Q: What does HSE06+D3 give for Cd3O2H2Cl4 (space group R-3m)?
A: The theoretical minimum direct band gap is 1.91 eV, the theoretical electronic band gap Eg with SOC included is 1.88 eV, the calculated density is 4.31 g/cm³ and the formation energy with respect to competing phases is 76 meV/atom.

Q: What does r2SCAN give for TlPbIn9Hf3(BO3)14 (space group R3)?
A: The theoretical minimum direct band gap is 2.43 eV.

Q: What does r2SCANh give for TiO2 (space group C2/m)?
A: The theoretical minimum direct band gap is 4.05 eV, the calculated density is 3.70 g/cm³ and the formation energy with respect to competing phases is 42 meV/atom.
As measured, TiO2 (anatase, I41/amd) has a smallest direct gap of 3.98 eV (experiment quoted from earlier work). As measured, TiO2 (phase not stated) has a density of 4.1 g/cm³.

Task: estimate the HSE06 result for Cu4Ti3O8 (space group R-3m).
Answer: theoretical minimum direct band gap 2.05 eV, calculated density 4.92 g/cm³ and formation energy with respect to competing phases 102 meV/atom

Task: estimate the HSE06 result for GaSr3Te4 (space group R-3m).
Answer: theoretical minimum direct band gap 2.22 eV and theoretical electronic band gap Eg with SOC included 1.70 eV

Task: estimate the HSE06 result for BiIF2 (space group P-3m1).
Answer: theoretical minimum direct band gap 1.92 eV

Task: estimate the HSE06 result for Al3CdCu2PS5 (space group P-4).
Answer: theoretical minimum direct band gap 2.60 eV and theoretical electronic band gap Eg with SOC included 2.60 eV

Task: estimate the HSE06+D3 result for cinnabar CdTe (space group P3221).
Answer: theoretical minimum direct band gap 1.25 eV and calculated density 6.73 g/cm³
Experimentally, CdTe (F-43m) has a density of 5.86 g/cm³ (300 K). Experimentally, CdTe (cubic, F-43m) has a band gap of 1.45 eV.

Q: What does HSE06 give for W3HfNiO12 (space group P213)?
A: The theoretical minimum direct band gap is 5.19 eV, the calculated density is 5.06 g/cm³ and the formation energy with respect to competing phases is 0 meV/atom.

Task: estimate the HSE06 result for BeSi2CN2 (space group Cmc21).
Answer: theoretical minimum direct band gap 5.09 eV, calculated density 3.25 g/cm³ and formation energy with respect to competing phases 50 meV/atom

Q: What does HSE06 give for Al2Sr3N4 (space group Pnna)?
A: The theoretical minimum direct band gap is 3.12 eV and the theoretical electronic band gap Eg with SOC included is 3.06 eV.

Task: estimate the HSE06 result for LiMg2O2H2F3 (space group P3m1).
Answer: theoretical minimum direct band gap 5.92 eV

Task: estimate the r2SCAN+U result for WAlO4 (space group C2/m).
Answer: theoretical minimum direct band gap 2.10 eV and theoretical electronic band gap Eg with SOC included 2.04 eV

Task: estimate the r2SCAN+rVV10 result for I-WCu2S4.
Answer: theoretical minimum direct band gap 1.94 eV

Q: What does HSE06 give for TcSb (space group P213)?
A: The theoretical minimum direct band gap is 1.20 eV and the theoretical electronic band gap Eg with SOC included is 1.08 eV.

Task: estimate the r2SCAN result for Li2BeSiSe4 (space group I-4).
Answer: theoretical minimum direct band gap 3.14 eV

Q: What does r2SCAN+rVV10 give for AlGa2CaAs3 (space group R3m)?
A: The theoretical minimum direct band gap is 0.86 eV.

Task: estimate the HSE06 result for CaMgTeSe (space group P63mc).
Answer: theoretical minimum direct band gap 2.70 eV and theoretical electronic band gap Eg with SOC included 2.23 eV

Task: estimate the HSEsol result for LiTaO2 (space group P63/mmc).
Answer: theoretical minimum direct band gap 2.73 eV, theoretical electronic band gap Eg with SOC included 2.49 eV, calculated density 9.86 g/cm³ and formation energy with respect to competing phases -66 meV/atom

Task: estimate the HSE06 result for calcite-type GaBO3.
Answer: theoretical minimum direct band gap 6.21 eV

Task: estimate the HSE06 result for Bi4NbBa4 (space group P42/nmc).
Answer: theoretical minimum direct band gap 0.32 eV

Q: What does HSE06 give for r-BS (space group R-3m)?
A: The theoretical minimum direct band gap is 4.29 eV.

Task: estimate the HSE06 result for Tb3CeSe6 (space group R3) (remark: 4f levels left out).
Answer: theoretical minimum direct band gap 3.10 eV and theoretical electronic band gap Eg with SOC included 2.84 eV

Task: estimate the HSE06 result for EuCsF4 (space group Pnma).
Answer: theoretical minimum direct band gap 4.69 eV

Q: What does HSEsol give for Al5BeAg5CaTe12 (space group C2)?
A: The theoretical minimum direct band gap is 2.03 eV, the calculated density is 5.22 g/cm³ and the formation energy with respect to competing phases is 64 meV/atom.

Q: What does r2SCAN+rVV10 give for AgCsTe (space group Pmma) (spin-unpolarized)?
A: The theoretical minimum direct band gap is 1.77 eV.

Task: estimate the HSE06 result for Mo6MgCl14 (space group R-3).
Answer: theoretical minimum direct band gap 4.04 eV and theoretical electronic band gap Eg with SOC included 3.97 eV

Task: estimate the HSE06 result for BeCdSe2 (space group I-42d).
Answer: theoretical minimum direct band gap 2.81 eV and theoretical electronic band gap Eg with SOC included 2.69 eV

Q: What does HSE06 give for IrGa4Y3O12 (space group Ia-3)?
A: The theoretical minimum direct band gap is 3.13 eV and the theoretical electronic band gap Eg with SOC included is 2.86 eV.

Task: estimate the HSE06 result for MgSrB2O5 (space group P21).
Answer: theoretical minimum direct band gap 6.86 eV

Q: What does HSE06 give for chalcostibite CuSbS2 (space group Pnma)?
A: The theoretical minimum direct band gap is 1.67 eV and the theoretical electronic band gap Eg with SOC included is 1.62 eV.
Experimentally, CuSbS2 (Pnma) has a smallest direct gap of 1.41 eV (orthorhombic chalcostibite, powder, UV-VIS-NIR diffuse reflectance) and a band gap of 1.5 eV (approximate).

Q: What does HSE06 give for Ti2Os4SnGe (space group P4/mmm)?
A: The theoretical minimum direct band gap is 0.63 eV and the theoretical electronic band gap Eg with SOC included is 0.60 eV.